compound & space group & system & observed & theory & remark & net magnetic moment [μB per atom] \\
\hline
EuAl2Si2 & P-3m1 & +1% uniaxial strain along [0001] & unstrained EuAl2Si2 (P-3m1): saturation moment per atom = 1.4 μB (single crystal, in a saturating field, 2 K, SQUID magnetisation) & DFT-r2SCAN & - & 1.38 \\
Mn2SeTe & P-6m2, #187 & - & - & DFT-HSE06 & - & 0.00 \\
FeCdIn8 & C222, #21 & +5.4% shear strain between [010] and [100] & - & DFT-PBEsol & - & 0.17 \\
FePt2Ni5 & P4/mmm, #123 & - & - & DFT-r2SCAN & - & 0.95 \\
CaFeF4 & I4/mcm, #140 & - & - & DFT-r2SCAN & - & 0.67 \\
Mo3ReS5Se3 & P3m1 & +0.8% biaxial strain in the (0001) plane & - & DFT-PBE & - & 0.04 \\
Re3Mn3In2C2 & P-4m2, #115 & -3% biaxial strain in the (001) plane & - & DFT-PBE & not the ground state & 0.63 \\
Cr2ZrTiN4 & Pmm2, #25 & +0.5% uniaxial strain along [010] & - & DFT-PBEsol & - & 0.53 \\
Na3Cr4O8 & Pmmn, #59 & - & - & PBE+U & - & 0.73 \\
VFeC & P3m1, #156 & at 8 GPa & - & DFT-PBE & - & 0.27 \\
CoBi2GeO6 & R3, #146 & -2.25% biaxial strain in the (0001) plane, other dimensions held & - & LDA+U & - & 0.30 \\
Sb2RuCoO6 & P4mm, #99 & - & - & rev-vdW-DF2 & - & 0.33 \\
Ta3VS10 & P4mm, #99 & - & - & DFT-r2SCAN & - & 0.07 \\
MgGd3Ni14 & R3m, #160 & - & - & PBE+U & - & 0.99 \\
VNbO4 & Pmmm, #47 & +1.5% biaxial strain in the (001) plane & - & DFT-PBE & - & 0.29 \\
fcc nickel & - & - & saturation moment per atom = 0.616 μB & DFT-r2SCAN & - & 0.76 \\
Ba2CuCl4I2 & I4/mmm, #139 & - & - & DFT (LDA) & - & 0.00 \\
Mg3CdNi4O8 & Pm, #6 & on the lattice of Mg3CdZn4O8 & - & DFT-r2SCAN & - & 0.50 \\
NaCoNbO4 & P4322, #95 & - & - & PBE+U & - & 0.00 \\
trirutile cobalt tantalate & - & spins alternating (001) planes & - & revTPSS & - & 0.00 \\
HoRu2Sn2 & I4/mmm, #139 & - & - & DFT-r2SCAN & - & 0.71 \\
Sr3VMnO8 & R3m, #160 & - & - & PBEsol+U & - & 0.15 \\
CoZrH3 & Cmcm, #63 & spins alternating (001) planes & - & DFT (LDA) & - & 0.00 \\
RbCuAlN2 & P-4m2, #115 & - & - & DFT (LDA) & - & 0.16 \\